DFT results

formula; space group; theory; vibrationally corrected r²SCAN volume at 300 K [Å³ per atom]; experimental value
LaBN₂; R3̄m, #166; r2SCAN, at 300 K with vibrations; 16.93; LaBN2 (P-1): volume 12.64 Å³/atom (diffraction)
α-ditantalum carbide; P3̄m1, #164; r2SCAN, at 300 K with vibrations; 13.89; volume 13.77 Å³/atom (293 K, diffraction)
BaTb₂CoO₅; Immm, #71; r2SCAN, at 300 K with vibrations; 14.06; -
Nd2MgPtO6; P21/c; r2SCAN, at 300 K with vibrations; 12.32; -
Tl₂PbSb; P4/nmm, #129; r2SCAN, at 300 K with vibrations; 31.84; -
Ho2CrO6; I41/acd; r2SCAN, at 300 K with vibrations; 12.45; -
LaRu₂P₂; I4/mmm, #139; r2SCAN, at 300 K with vibrations; 17.94; -
K2Mg2(SO4)3; P213; r2SCAN, at 300 K with vibrations; 13.11; volume 12.84 Å³/atom (diffraction)
TmNi2Sn; Fm-3m; r2SCAN, at 300 K with vibrations; 16.34; -
MgNi₃B₂; P6₂22, #180; r2SCAN, at 300 K with vibrations; 9.94; -
ErGa₂; P6/mmm, #191; r2SCAN, at 300 K with vibrations; 20.41; volume 20.66 Å³/atom (diffraction)
hexaboron monoxide; R3̄m, #166; r2SCAN, at 300 K with vibrations; 7.41; volume 7.37 Å³/atom (diffraction)
silver metagermanate; P2₁2₁2₁, #19; r2SCAN, at 300 K with vibrations; 14.49; -
SrCaTl6; P4/mmm; r2SCAN, at 300 K with vibrations; 30.05; -
barium fluosilicate; R3̄m, #166; r2SCAN, at 300 K with vibrations; 13.33; volume 13.08 Å³/atom (diffraction)
Al3B4N; Cm; r2SCAN, at 300 K with vibrations; 9.70; -